First-principles data

Hf2N in Pnnm, (120) surface
functional: r2SCAN
work function Φ: 3.93 eV

(10-12)-oriented Y<sub>2</sub>NpRu<sub>3</sub> surface in P6<sub>3</sub>/mmc
functional: r2SCAN
remark: on (10−12), O next to Y, H to Np, Ru and Y
r2SCAN H<sub>2</sub>O* dissociation barrier: 0.21 eV
energy of the H<sub>2</sub>O dissociation transition state with the r2SCAN functional: -0.793 eV

CdZnSi<sub>2</sub>As<sub>4</sub> in I-4, gallium at the silicon position (GaSi)
functional: a hydrogen-like model (on r2SCAN's band mass)
remark: a hydrogen-like estimate
defect acceptor level above the valence band edge: 0.03 eV
deepest defect level measured from the nearest band edge: 0.03 eV

Tl<sub>2</sub>ZnSnS<sub>4</sub> in I-42m
functional: r2SCAN
heat of formation: -0.60 eV atom⁻¹

(001)-oriented Ti<sub>6</sub>As<sub>2</sub>O surface in C2/m, slab: large
functional: r2SCAN
F adsorption energy (r2SCAN): -3.108 eV

(211)-oriented La<sub>3</sub>HgN surface in Pm-3m
functional: r2SCAN
work function Φ: 2.55 eV

HfNbN<sub>2</sub> in P4/mmm
functional: r2SCAN+rVV10
crystal density: 11.20 g/cm^3
formation energy ΔE<sub>cp</sub> relative to the most competing phases: 127 meV per atom
cohesive energy: 7.34 eV atom⁻¹
electronic density of states at the Fermi level N(E<sub>F</sub>): 0.42 per eV per atom

Sb8S3 in R-3m
functional: r2SCAN+D4
net spin moment: 0.00 μB per atom

chalcopyrite BeSnAs<sub>2</sub>
functional: HSE06 with spin-orbit coupling where it matters, at 300 K
m*<sub>DOS</sub>,h (HSE06): 0.29 m_e

Mn<sub>2</sub>NbS<sub>6</sub> in C2/m
functional: r2SCAN+U+rVV10
heat of formation: -0.77 eV atom⁻¹

kagome FeSn
functional: r2SCAN
crystal elongation from the Wulff construction: 1.05
flatness of the equilibrium crystal habit: 1
fraction of the Wulff shape covered by the predominant {hkl} family: 43 %
Wulff-shape surface energy Σγ_hkl A<sub>hkl</sub>/ΣA_hkl: 1.07 J m-2
E<sub>f</sub> of a 5 nm nanoparticle: 0.226 eV atom⁻¹
Wulff shape sphericity Ψ: 0.93

BiTiNbO<sub>6</sub> in P1
functional: r2SCAN+rVV10
crystal density: 6.19 g/cm^3
formation energy ΔE<sub>cp</sub> relative to the most competing phases: 16 meV per atom
cohesive energy: 6.16 eV atom⁻¹

(31-1)-oriented Hf<sub>2</sub>Cr<sub>2</sub>C<sub>3</sub> surface in C2/m, spin-unpolarized
functional: r2SCAN
surface formation energy: 1.95 J m-2

Li<sub>2</sub>ThTe<sub>3</sub> in C2/m
functional: HSE06
calculated E<sub>g</sub>^dir: 1.85 eV
calculated electronic band gap E<sub>g</sub> with SOC included: 1.68 eV

TiV3 in Fm-3m
functional: r2SCAN
maximum local magnetic moment: 1.71 μB
saturation magnetization: 0.17 T
magnitude of the spin polarisation P at the Fermi energy: 3 %

Zn<sub>2</sub>CoTeO<sub>6</sub> in C2/c
functional: r2SCAN+U
crystal density: 5.97 g/cm^3
formation energy ΔE<sub>cp</sub> relative to the most competing phases: -17 meV per atom

Cu<sub>2</sub>CdSnSeS<sub>3</sub> in Cm, cobalt interstitial (Co<sub>i</sub>)
functional: the study of a defect (r2SCAN, against HSE06's band edges)
energy of formation of the defect with the Fermi energy at the gap centre, in the growth limit that favours it: 1.76 eV
interstitial formation energy at mid-gap (elemental reference): 1.51 eV

Li<sub>3</sub>Ga<sub>7</sub> in R-3m
functional: r2SCAN+rVV10
bulk modulus B<sub>0</sub>: 52 GPa

AgCu2PS4 in Pmn21
functional: the study of doping limits (r2SCAN, against HSE06's band edges)
n-type dopability limit below the conduction-band minimum (CBM): 1.47 eV
p-type dopability limit above the valence band edge: -0.97 eV
lesser of the p-type doping limit above E<sub>V</sub> and the n-type doping limit below E<sub>C</sub>: -0.97 eV

perovskite NdCrO<sub>3</sub>
functional: r2SCAN+U+rVV10
V/N: 11.4 Å3/atom
experimental value: volume 11.43 Å³/atom (diffraction)

KNd<sub>2</sub>CuS<sub>4</sub> in Cmcm
functional: r2SCAN+rVV10, without spin-orbit coupling, at 300 K
electron effective mass for density of states calculations: 0.87 m_e
valence-band DOS effective mass: 1.47 m_e

CaPd<sub>4</sub>P<sub>2</sub> in P4<sub>2</sub>/mnm
functional: r2SCAN
heat of formation: -0.79 eV atom⁻¹

Ba<sub>4</sub>Fe<sub>4</sub>O<sub>11</sub> in Cmmm
functional: r2SCAN
crystal density: 6.27 g/cm^3
formation energy ΔE<sub>cp</sub> relative to the most competing phases: 24 meV per atom
cohesive energy: 5.33 eV atom⁻¹

ErFe2Co3 in P6/mmm
functional: r2SCAN
remark: 4f moments left out
net spin moment: 1.61 μB per atom

La2Bi2Ti3O12 in Pc
functional: r2SCAN
bulk modulus B<sub>0</sub>: 101 GPa

(100)-oriented Nb<sub>3</sub>Ir surface in Pm-3n
functional: r2SCAN
remark: on the Nb side of (100), O next to Nb, H to Ir
r2SCAN dissociative adsorption energy of H<sub>2</sub>O (adjacent fragments): -2.03 eV

Sb12SiO20 in I23
functional: r2SCAN
net spin moment: 0.00 μB per atom

Mg<sub>2</sub>ZnO<sub>3</sub> in P-3m1
functional: G0W0 with the Bethe-Salpeter equation (from r2SCAN)
lowest zero-momentum exciton energy E<sub>X</sub> (G0W0/BSE): 5.65 eV
calculated binding energy of the exciton associated with the optical gap: 0.40 eV

(112)-oriented Si<sub>2</sub>BAs surface in I-42d
functional: r2SCAN
surface formation energy: 1.46 J m-2

NiZnGa<sub>4</sub> in I4/mcm
functional: PBEsol
crystal density: 7.39 g/cm^3
formation energy ΔE<sub>cp</sub> relative to the most competing phases: 3 meV per atom
electronic density of states at the Fermi level N(E<sub>F</sub>): 0.33 per eV per atom

(100)-oriented CuRhTe<sub>4</sub> surface in P2<sub>1</sub>/c
functional: r2SCAN
work function Φ: 4.49 eV

Cu2In2Se3S in C2
functional: HSE06+D3
calculated band-gap energy: 1.06 eV
experimental value: CuInS0.5Se1.5 (alloy, I-42d): band gap 1.0 eV (film, spray pyrolysis)